DFT results

Crystal	Symmetry	Case	Theory	Remark	Result	experiment
LiCo₃O₆	C2/m, #12	-	DFT (r2SCAN)	-	average volume per atom 10 Å³ per atom	-
Na₂Cd₁₅Si₈O₃₂	P1̄, #2	-	DFT (r2SCAN)	-	modulus of rigidity (G) 36 GPa; elastic modulus 96 GPa	-
DyPaO₄	P4₂/mmc, #131	-	hybrid DFT (HSE06)	4f levels left out	calculated E_g^dir 4.66 eV	-
RbTaTeO6	P2/c	-	hybrid DFT (HSE06)	-	calculated E_g^dir 4.14 eV	-
CaAl2Si2-type BaCd₂As₂	P3̄m1, #164	start: r²SCAN	G₀W₀@r2SCAN	-	smallest vertical quasi-particle gap at the G₀W₀ level with an r²SCAN reference 1.00 eV; G₀W₀/r²SCAN gap difference E_g(direct) − E_g(fundamental) 0.00 eV	band gap 0.73 eV (powder, photoluminescence)
LiCaPO₄	I4̄, #82	-	DFT (r2SCAN)	-	average volume per atom 11 Å³ per atom	LiCaPO4 (P31c): volume 11.63 Å³/atom (diffraction)
Na₄TiO₄	Cmcm, #63	-	PBE0	-	calculated E_g^dir 5.58 eV; density 2.69 g/cm³; energy relative to the most stable decomposition products 46 meV/atom	-
Ti₆Fe₅In₂	Cmmm, #65	-	DFT (r2SCAN)	-	average volume per atom 15 Å³ per atom	-
BaCd₃S₄	P3₁21, #152	-	r2SCAN+rVV10	-	average volume per atom 27 Å³ per atom	-
PdPtSe₂(100) surface	P4₂/m, #84	-	DFT (r2SCAN)	-	surface formation energy 0.8 J/m^2	-
Ni₂GeAs	P6̄m2, #187	-	DFT (LDA)	-	average volume per atom 13 Å³ per atom	-
RbLuZr₂O₆	R3̄, #148	-	DFT (r2SCAN)	-	average volume per atom 19 Å³ per atom	-